rutile GeO₂ (P4₂/mnm); WC; atomic volume 9.7 Å3/atom; vs expt.: volume = 9.22 Å³/atom (diffraction)
tetragonal Pt₇Rh (P4/mmm); MACE-MPA-0 (machine-learned potential); E_form 0.03 eV per atom
trigonal Cd₃HgS₂Se₂ (P3m1); GGA-PBEsol (remark: without LO-TO splitting); highest optical phonon frequency at Γ 284 1/cm
Ca5ZnO6 (P-6m2); r²SCAN; calculated density 3.180 g/cm³; nearest-neighbor distance averaged over all atoms 2.222 Å; lattice parameter a 3.948 Å; c 13.99 Å; mean distance between the calcium site and the 5 closest atoms 2.316 Å
monoclinic GaInS₃ (C2/m), +1% (001) biaxial strain, out-of-plane dimension fixed; r²SCAN; effective mass of electrons 0.15 m_e
tetragonal GdPt₃Si (P4/nmm); PBE+U; largest single-site spin moment (m_max) 6.890 μB
cubic F₂Sr, +2.4% (110) biaxial strain, out-of-plane dimension fixed; GGA-PBEsol; nearest-neighbor distance averaged over all atoms 2.523 Å; minimum first-shell distance around F 2.523 Å; maximum first-shell bond length around fluorine 2.552 Å
Na2PdAs2 (Cmcm); GGA-PBEsol; E_form -0.41 eV per atom
tetragonal BiCl₆Cs₂Cu (P4/mmm); MACE-MPA-0 (machine-learned potential); E_form -1.37 eV per atom
tausonite (O₃SrTi); optB88-vdW; effective mass of electrons 0.58 m_e; vs expt.: electron mass = 1.8 mₑ (roughly, a density-of-states mass, at light doping, below 9 K, from the electronic specific heat, on Nb-doped single crystals)
monoclinic BaLa₂O₆Zr (P2₁/c), under uniaxial strain of -3% in the [010] direction; GGA-PBEsol; effective mass of electrons 0.65 m_e
monoclinic HTaV (Cm); GGA-PBEsol; minimum first-shell distance around H 1.772 Å; maximum first-shell bond length around hydrogen 1.943 Å
orthorhombic Li₂O₂Pd (Immm), (100) plane strained biaxially by +2%; GGA-PBE; maximum first-shell bond length around oxygen 2.066 Å; out-of-plane strain ε⊥ for the (100) orientation -0.989 %
trigonal Mo₂S₂SeTe (P3m1), under uniaxial strain of -2% in the [0001] direction; PET-MAD-S 1.6+D3(BJ) (machine-learned potential) (remark: without LO-TO splitting); highest optical phonon frequency at Γ 433 1/cm
tetragonal AlFeO₆Y₂ (P4/mmm), with the lattice vectors of La₂FeAlO₆; GGA-PBE; mean density of states in a window of roughly ±0.2 eV centred on EF 0.283 states/eV per atom; degree of spin polarisation around EF -58.58 %
tetragonal BrCl₂K₃ (I4/mmm), under uniaxial strain of +2% in the [110] direction; GGA-PBEsol; atomic volume 32.6 Å3/atom
C, atomically thin sheet, under an in-plane biaxial strain of +1.2%; CHGNet 0.3.0 (machine-learned potential) (remark: without LO-TO splitting); highest optical phonon frequency at Γ 1139 1/cm
WS2 (P63/mmc), +1% biaxial strain in the (0001) plane; PET-OMat-S+D3(BJ) (machine-learned potential); atomic volume 17.9 Å3/atom; vs expt.: unstrained WS2 (P63/mmc): volume = 17.68 Å³/atom (diffraction)
trigonal Al₂C₄Ta₃Ti₃ (P3m1); GGA-PBEsol; atomic volume 12.7 Å3/atom
orthorhombic NiPtV (Imm2), under uniaxial strain of -2% in the [100] direction; GGA-PBEsol; maximum first-shell bond length around vanadium 2.698 Å; average Poisson strain 0.576 %
cubic Cd₃Li (Pm-3m); r²SCAN; C44 21.87 GPa; Hill-averaged Poisson ratio 0.353; speed of sound (longitudinal, polycrystalline) 3.027 km/s; polycrystalline shear wave velocity 1.444 km/s; elastic Debye temperature θD 178.2 K
trigonal AuGaTe₂ (P3m1), (0001) plane strained biaxially by -2%; PET-MAD-S 1.6 (machine-learned potential); atomic volume 30.1 Å3/atom
Hf2ZrO6 (I4/mmm), at 8 GPa; GGA-PBEsol; computed energy band gap 3.58 eV
tetragonal CoF₆K₂Pt (P4/mmm); GGA-PBEsol; largest single-site spin moment (m_max) 2.441 μB
monoclinic Ge₂S₂SeSn₂Te (Pm), under uniaxial strain of -1.6% in the [001] direction; PBE0@PBE (remark: doubtful: the k-points may have missed a band edge, or a crossing of bands); computed energy band gap 1.33 eV
cubic C₅Si₃ (P-43m); PET-OMat-S (machine-learned potential); atomic volume 9.3 Å3/atom
tetragonal Al₄Ba (I4/mmm); GGA-PBE; calculated density 3.444 g/cm³; nearest-neighbor distance averaged over all atoms 2.867 Å; lattice parameter a 4.573 Å; c 11.31 Å; mean distance between the barium site and the 16 closest atoms 3.569 Å; vs expt.: density = 3.54 g/cm³ (X-ray density), a = 4.539, c = 11.17 Å (tetragonal)
rhombohedral AlO₃Y (R-3c); GGA-PBEsol (remark: doubtful); low-frequency dielectric constant 56.5; vs expt.: AlO3Y (Pnma): static permittivity = 15.7 (at microwave frequency)
orthorhombic CePtSi₂ (Cmcm), (100) plane strained biaxially by +1%; LDA; mean density of states in a window of roughly ±0.2 eV centred on EF 1.517 states/eV per atom; degree of spin polarisation around EF 36.16 %; largest single-site spin moment (m_max) 0.217 μB; vs expt.: CePtSi2 (Cmcm): ordered moment = 0.45 μB (for Ce, averaged over a spin-density wave, at 0.3 K, by neutron diffraction, on a polycrystal)
PtPd3Si4 (R3); MACE-MPA-0 (machine-learned potential); bulk modulus B 122 GPa
cubic ordered Al₀.₇₅Ga₀.₂₅As (P-43m), (111) plane strained biaxially by +1.5%; HSE (remark: doubtful: it includes the strain energy of another functional's geometry); strain energy 12.95 meV atom⁻¹
CsGaS₂-mC16 (C2/c), (001) plane strained biaxially by +1.2%; PET-OMAD-S (machine-learned potential); strain energy 0.654 meV atom⁻¹; average in-plane normal stress (+ tensile, − compressive) 0.284 GPa